{"compound": "ZrHfC", "space_group": "P3m1, No. 156", "method": "r2SCAN", "average volume per atom [Å³/atom]": 17}
{"compound": "SnGa₂Y₃Ge", "space_group": "Cm, No. 8", "method": "HSE06", "isotropic aggregate V_S [km/s]": 2.731, "Debye characteristic temperature from elastic data [K]": 315.5}
{"compound": "SnHf₂Se₆", "system": "substitutional vanadium on the tin site in a sheet, 1 out of 4", "method": "MACE-MPA-0 (machine-learned potential)", "substitutional energy [eV]": -0.9}
{"compound": "Ag₅AuY₆(001)", "space_group": "P2/m, No. 10", "system": "22.8 Å thick", "method": "HSE06", "calculated bandgap [eV]": 0.0}
{"compound": "ZrHf₅C₄N₂", "space_group": "P3m1, No. 156", "method": "r2SCAN", "cell length a [angstrom]": 3.266, "unit-cell edge length c [angstrom]": 16.00}
{"compound": "MoV₂Nb₈(100)", "space_group": "C2/m, No. 12", "system": "15.1 Å thick", "method": "HSEsol", "work function Φ [eV]": 4.1}
{"compound": "KIBr₆", "space_group": "P-1, No. 2", "system": "neutral V_Br center (next to 1 I), 24-site supercell", "method": "LDA", "net magnetic moment of the simulation cell (spin only) [Bohr magnetons]": 1, "max. atomic spin moment m_s [Bohr magnetons]": 0.492}
{"compound": "barium tellurate (BaTeO₄)", "space_group": "P2₁/c, No. 14", "system": "(001) face, 20.3 Å thick", "method": "LAK", "remark": "doubtful: it includes the strain energy of another functional's geometry", "E_surf [J/m²]": 0.5}
{"compound": "monoclinic zirconium(IV) oxide", "system": "Bi_Zr center, 1 out of 16", "method": "r2SCAN", "net magnetic moment of the simulation cell (spin only) [Bohr magnetons]": 1, "max. atomic spin moment m_s [Bohr magnetons]": 0.159}
{"compound": "Na2PtS2", "space_group": "Immm", "system": "(010) surface, 6.6 Å film", "method": "r²SCAN+D3(BJ)-ATM", "E_surf [J/m²]": 0.5}
{"compound": "orthorhombic beryllium silicon nitride(010)", "space_group": "Pna2₁, No. 33", "system": "11.5 Å thick", "method": "HSE06", "calculated lowest direct bandgap [eV]": 4.985}
{"compound": "AgCuPd₂Ni₂", "space_group": "P-1, No. 2", "method": "PBEsol", "Ni–neighbour distance averaged over the 12 closest atoms [angstrom]": 2.644}
{"compound": "FeW₂B₂", "space_group": "P4/mbm, No. 127", "method": "PBEsol", "formation energy from the elements [eV per atom]": -0.4}
{"compound": "Cu₂RhSc", "space_group": "P4/mmm, No. 123", "system": "Ru_Rh center, 1 out of 8", "method": "r²SCAN+rVV10", "density of states within about 0.4 eV of the Fermi energy [states/eV per atom]": 0.178}
{"compound": "Pd₂Sc₅As", "space_group": "Fmmm, No. 69", "system": "neutral Scᵢ center, 32-site supercell", "method": "HSE06", "density of states within about 0.4 eV of the Fermi energy [states/eV per atom]": 0.574}
{"compound": "BiSeI", "space_group": "Pnma", "system": "(010) surface, 8.5 Å film", "method": "LDA", "electron affinity χ [eV]": 4.3, "experiment": "BiSeI (Pnma): electron affinity 4.1 eV (film, UPS ionisation energy minus the measured optical gap)"}
{"compound": "PtPd5Cu6", "space_group": "Cmmm", "system": "(010) surface, 18.9 Å film", "method": "HSE06", "remark": "doubtful: it includes the strain energy of another functional's geometry", "E_surf [J/m²]": 1.4}
{"compound": "Y3CuGa2Al3", "space_group": "P31m", "system": "neutral Al vacancy, 27-atom cell", "method": "PBEsol", "density of states within about 0.4 eV of the Fermi energy [states/eV per atom]": 0.398}
{"compound": "Sn₂Pb₂S₃Se", "space_group": "P4mm, No. 99", "method": "PET-OMat-S (machine-learned potential)", "formation energy from the elements [eV per atom]": -0.5}
{"compound": "Sr2SeBr2", "system": "S substituting for Br in a sheet, 1 in 14", "method": "r2SCAN", "remark": "doubtful", "ionisation energy [eV]": 6.9}
{"compound": "AgTeSe₄(110)", "space_group": "P2/c, No. 13", "system": "11.9 Å thick", "method": "WC", "remark": "doubtful: it includes the strain energy of another functional's geometry", "E_surf [J/m²]": 0.1}
{"compound": "Nb4MoS10", "space_group": "R3m", "system": "neutral S vacancy (site 5 of 10), 45-atom cell", "method": "rVV10", "density of states within about 0.4 eV of the Fermi energy [states/eV per atom]": 0.570}
{"compound": "TlHg(110)", "space_group": "Pm-3m, No. 221", "system": "13.3 Å thick", "method": "optB86b-vdW", "remark": "doubtful: it includes the strain energy of another functional's geometry", "E_surf [J/m²]": 0.4}
{"compound": "Ni₂PtPdFe₃", "space_group": "P-1, No. 2", "method": "HSE03", "remark": "doubtful: the cells may be in different spin or electronic states, so their differences needn't come from the stated change", "net spin moment [μ_B/atom]": 1.7}